First-principles data

According to SevenNet-l3i5 (machine-learned potential), MgAuGa [F-43m] (remark: without LO-TO splitting) has a highest-frequency Γ mode without LO–TO splitting of 195 cm⁻¹.
At the DFT-HSE06 level, Co4FeNi3 intermetallic [Im-3m] shows a theoretical VBM–CBM gap of 0.00 eV.
At the DFT-r2SCAN level, Pb4HgSSe4 [R3m] shows an atomic volume of 36.0 Å³/atom.
At the DFT-PBEsol level, Au8OF6 [R-3] shows an atomic volume of 15.2 Å³/atom.
According to DFT-r2SCAN, BaMg2Cu [R3m] has a bulk resistivity at room temperature of 30.1 μΩ cm.
At the AM05+SOC level, Co2PdAl3 intermetallic [P4/mmm] shows a DOS near EF (about ±0.2 eV) of 0.381 states/eV per atom.
According to vdW-DF-cx, Ni2GaAl intermetallic [P4/mmm] has a DOS near EF (about ±0.2 eV) of 0.424 states/eV per atom and an average electron speed at the Fermi level of 7.007 10⁵ m/s.
According to SCAN+rVV10, CoAgNi4Ga2 [I4/mmm] (remark: doubtful: it includes the strain energy of another functional's geometry) has a formation energy from the elements of -0.13 eV atom⁻¹.
At the DFT-r2SCAN level, MgZnO2 [Pmmn] (+1.5% biaxial strain in the (100) plane, other dimensions held) shows a mean nearest-neighbor separation of 2.121 angstrom, a shortest O–neighbor distance in the first coordination shell of 2.112 angstrom and a distance from oxygen to the furthest atom in its first coordination sphere of 2.164 angstrom.
At the PET-MAD-S 1.6 (machine-learned potential) level, HfNbRuZn intermetallic [I4/mmm] (remark: doubtful: it relaxed to a cell whose proportions differ from the given one's by over 8%) shows a formation energy from the elements of -0.28 eV atom⁻¹.
At the DFT-PBEsol level, Ba2Sc2P2C [I4/mmm] shows a DOS near EF (about ±0.2 eV) of 0.086 states/eV per atom, a G_VRH of 34.88 GPa, a VRH-averaged elastic modulus E of 84.52 GPa, an elastic tensor component C11 of 159.8 GPa, an elastic tensor component C12 of 37.69 GPa and an elastic tensor component C13 of 12.23 GPa.
According to DFT-PBEsol, Na2BeS2 [Ibam] has a static relative permittivity of 9.1.
According to DFT-PBEsol, Zr2CrFe3 intermetallic [R-3m] (remark: not the ground state) has an atomic volume of 13.7 Å³/atom.
At the PET-OMat-S+D3(BJ) (machine-learned potential) level, the sodium barium strontium arsenide Na2BaSrAs2 [P-4m2] shows an atomic volume of 32.1 Å³/atom.
According to r2SCAN+SOC, Sr4As2BrI [R-3m] has a conduction-band effective mass of 0.44 mₑ.
According to DFT-r2SCAN, CaLa2PtAl3Ge2 [Amm2] has a bulk resistivity at room temperature of 129.8 μΩ cm.
According to TASK, HfSi2S6 [P-31m] has a conduction-band effective mass of 0.59 mₑ.
At the BEEF-vdW level, Mg2AsP7 [P1] shows a formation energy from the elements of -0.32 eV atom⁻¹.
At the r2SCAN+D3(BJ) level, zinc-blende AlAs [F-43m] shows a formation energy from the elements of -0.61 eV atom⁻¹. In the lab, it shows a formation enthalpy of -120 kJ/mol.
According to DFT-r2SCAN, the cadmium sulfide CdS [P42/mnm] (uniaxially strained by -2.4% along [110]) has a lowest optical phonon frequency at Γ (imaginary shown as negative) of 12.78 cm⁻¹, a relative permittivity εr (electronic contribution, averaged over directions) of 5.185 and a directionally averaged long-wavelength refractive index of 2.277. In the lab, unstrained CdS (P63mc) shows an electronic permittivity of 5.27 (298 K). In the lab, unstrained CdS (greenockite, P63mc) shows a refractive index of 2.506 (at 589 nm).
At the MS-B86bl level, Au6CdAg intermetallic [Cmmm] shows a DOS near EF (about ±0.2 eV) of 0.280 states/eV per atom.
According to DFT-PBEsol, the cerium nickel oxide CeNiO3 [R-3c] has a formation energy from the elements of -2.25 eV atom⁻¹.
At the rVV10 level, the zirconium tin telluride ZrSn3Te8 [P2/m] shows a volumetric mass density of 6.096 g/cc, a mean nearest-neighbor separation of 2.994 angstrom, a lattice parameter a of 6.017 angstrom, a cell length b of 8.748 angstrom, a length of lattice vector c of 7.625 angstrom and an interaxial angle β in the conventional cell of 94.89 deg.
At the rVV10 level, YAsSe4 [P-1] (0.5 GPa) shows an atomic volume of 27.3 Å³/atom.
At the DFT-PBEsol level, the scandium gallium aluminum nitride ScGaAlN3 [I4mm] (7.5 GPa) shows an atomic volume of 9.5 Å³/atom.
At the WC level, Ca5Se4Te [I4/m] shows a hole effective mass mh* harmonically averaged over directions of 0.364 mₑ, a G_VRH of 32.35 GPa, a VRH-averaged elastic modulus E of 79.81 GPa, an elastic tensor component C11 of 106.6 GPa and an elastic tensor component C12 of 26.79 GPa.
At the vdW-DF-cx level, the iron sulfide FeS [P4/nmm] shows a DOS near EF (about ±0.4 eV) of 0.695 states/eV per atom.
At the DFT-PBEsol level, the barium strontium germanide BaSrGe [F-43m] (remark: without LO-TO splitting) shows a highest-frequency Γ mode without LO–TO splitting of 109 cm⁻¹.
According to DFT-PBEsol, LaCoAs [I41md] (on the lattice of LaRhAs) (remark: without LO-TO splitting) has a highest-frequency Γ mode without LO–TO splitting of 210 cm⁻¹.
At the DFT-HSE06 level, omega-Zr [P6/mmm] shows a lowest optical phonon frequency at Γ (imaginary shown as negative) of 109.2 cm⁻¹.
At the rev-vdW-DF2 level, Zn4SnTe5 [R-3m] shows a DOS near EF (about ±0.2 eV) of 0.292 states/eV per atom.
At the DFT-HSE06 level, baddeleyite-type TaNO (+2% equibiaxial strain in (001)) shows a theoretical smallest direct gap of 3.215 eV. In experiments on unstrained TaNO (P21/c), the smallest direct gap is 2.67 eV (powder, optical).